DFT results

formula & symmetry & case & functional & remark & result & measured \\
\hline
MoReS$_{2}$Se$_{2}$ & P-6m2, hexagonal & biaxially strained by +2.4% in the (0001) plane & PBE & - & electronic density of states near the Fermi level (within about 0.2 eV) 0.527 states/eV per atom & - \\
WO3 & Pm-3m & -1% biaxial strain in the (001) plane & PBEsol & without LO-TO splitting & maximum zone-center phonon frequency (no LO-TO splitting) 602 cm⁻¹ & - \\
Mg$_{2}$GeSiN$_{4}$ & Pc, monoclinic & uniaxial strain ε = +2.4% along [100] & PBEsol & - & maximum first-shell bond length around nitrogen 2.136 Å; average strain perpendicular to the loading direction -0.488 % & - \\
NbSiC$_{2}$ & P6$_{3}$mc, hexagonal & - & PET-OMat-S (machine-learned potential) & without LO-TO splitting & maximum zone-center phonon frequency (no LO-TO splitting) 697 cm⁻¹ & - \\
t-ZrO$_{2}$ & - & - & PBEsol & - & density ρ 6.150 g/cm^3; average distance from each atom to its closest neighbor 2.074 Å; a 3.585 Å; cell length c 5.178 Å; mean distance d$_{avg}$ of the 4 nearest atoms from the Zr site 2.074 Å & density 6.1 g/cm³ (tetragonal, theoretical density), a = 3.596, c = 5.177 Å (diffraction) \\
PbTiS3 & R3m & +3% uniaxial strain along [11-20] & LDA & - & V/N 21 Å³ per atom & - \\
K$_{2}$TaNbO$_{6}$ (potassium tantalum niobium oxide) & P4mm, tetragonal & biaxially strained by +2% in the (001) plane & GW (G₀W₀@PBE) & - & theoretical direct band gap 3.096 eV & - \\
NaBi$_{2}$ intermetallic & Fd-3m, cubic & - & PBE & - & enthalpy of formation -0.1 eV atom⁻¹ & - \\
Ga2AlBN4 & Cm & - & rVV10 & doubtful & hole effective mass m$_{h}$* harmonically averaged over directions 0.655 m_e & - \\
dhcp Al & - & - & MEAM (force field) & - & wavenumber of the lowest-lying optical phonon at the Brillouin zone centre (negative if imaginary) 93.13 cm⁻¹ & - \\
GeSe & - & 2D sheet, cell parameters taken from GeS & HSE06@PBE & - & theoretical energy gap 1.0 eV & - \\
Mg$_{3}$Zn$_{3}$S$_{5}$Se & P3m1, trigonal & - & r2SCAN & - & enthalpy of formation -1.3 eV atom⁻¹ & - \\
Sr$_{2}$TiRuO$_{6}$ (strontium titanium ruthenium oxide) & I4/m, tetragonal & - & PBE & - & electronic density of states near the Fermi level (within about 0.2 eV) 0.247 states/eV per atom; spin polarisation of the electronic states near the Fermi level -80.97 %; largest local spin magnetic moment μ$_{spin}$ 1.372 μ_B & - \\
rock-salt SiC & - & - & revTPSS & - & enthalpy of formation 0.3 eV atom⁻¹ & SiC (phase not stated): formation enthalpy -15 kcal/mol (298 K) \\
Ni2Ag3Cu2Ga & Pmmm & -2% biaxial strain in the (001) plane & vdW-DF-cx & doubtful: it includes the strain energy of another functional's geometry & E(ε) − E(0) -2.466 meV atom⁻¹ & - \\
CdZnSeTe & R3m, rhombohedral & - & r2SCAN & without LO-TO splitting & maximum zone-center phonon frequency (no LO-TO splitting) 204 cm⁻¹ & - \\
Li3La & P4/mmm & - & PET-OMat-S (machine-learned potential) & - & E − E(Fm-3m) 73.75 meV atom⁻¹ & - \\
Ba$_{2}$SbNbO$_{6}$ & P4/mmm, tetragonal & - & MACE-MPA-0 (machine-learned potential) & - & V/N 16 Å³ per atom & - \\
antifluorite Mg$_{2}$Pb & - & - & PBEsol & doubtful: the differences between the cells may be largely numerical noise or rounding; without LO-TO splitting & maximum zone-center phonon frequency (no LO-TO splitting) 227 cm⁻¹ & - \\
RhCo intermetallic & P-6m2, hexagonal & - & rSCAN & doubtful: it includes the strain energy of another functional's geometry & enthalpy of formation 0.0 eV atom⁻¹ & - \\
MgGeO$_{2}$ & Amm2, orthorhombic & under 15 GPa & PET-OMat-S (machine-learned potential) & - & V/N 11 Å³ per atom & - \\
HfZr2TiO8 & Pm & -2.25% biaxial strain in the (100) plane & GLLB-SC & - & theoretical energy gap 5.3 eV & - \\
Sb2Te3 & - & sheet, +1.5% biaxial strain in its plane & PBEsol & - & ionization energy 5.0 eV & - \\
SrPbTi$_{2}$O$_{6}$ (strontium lead titanium oxide) & Pmm2, orthorhombic & - & AM05+U & doubtful & effective mass of electrons 0.72 m_e & - \\
Cl2 N2 Nb1 W1 & Cm & -1.2% (100) biaxial strain & PBE+D3(BJ) & - & maximum first-shell bond length around tungsten 1.991 Å; relative change in the (100) interplanar spacing -0.131 % & - \\
Ba$_{2}$BiSbO$_{6}$ & P4/mmm, tetragonal & - & PET-OMAD-S (machine-learned potential) & - & V/N 16 Å³ per atom & Ba2BiSbO6 (R-3): volume 15.66 Å³/atom (diffraction) \\
Nb$_{2}$O$_{5}$ (niobium oxide) & C2/m, monoclinic & - & PBE & - & wavenumber of the lowest-lying optical phonon at the Brillouin zone centre (negative if imaginary) 95.93 cm⁻¹ & - \\
NbTi3C2Si2 & Pmm2 & +1% biaxial strain in the (010) plane & PBEsol & - & a 2.985 Å; b lattice parameter 5.620 Å; cell length c 6.533 Å; density ρ 4.797 g/cm^3; average distance from each atom to its closest neighbor 2.272 Å; relative change in the (010) interplanar spacing -0.438 % & - \\
Na6S5O & P3 & +1% uniaxial strain along [1-100] & MACE-MPA-0 (machine-learned potential) & - & V/N 23 Å³ per atom & - \\
Zn$_{4}$S$_{2}$TeSe & P-4m2, tetragonal & - & PBEsol & - & theoretical energy gap 1.0 eV & - \\
GaAlP$_{2}$ (gallium aluminum phosphide) & P3m1, trigonal & uniaxial strain ε = -1.5% along [0001] & MACE-MPA-0 (machine-learned potential) & - & E(ε) − E(0) 2.486 meV atom⁻¹; tension-positive uniaxial stress -2.532 GPa & - \\
HgCdSTe & P3m1, trigonal & uniaxial strain ε = +1.5% along [11-20] & PET-OMAD-S (machine-learned potential) & - & V/N 30 Å³ per atom & - \\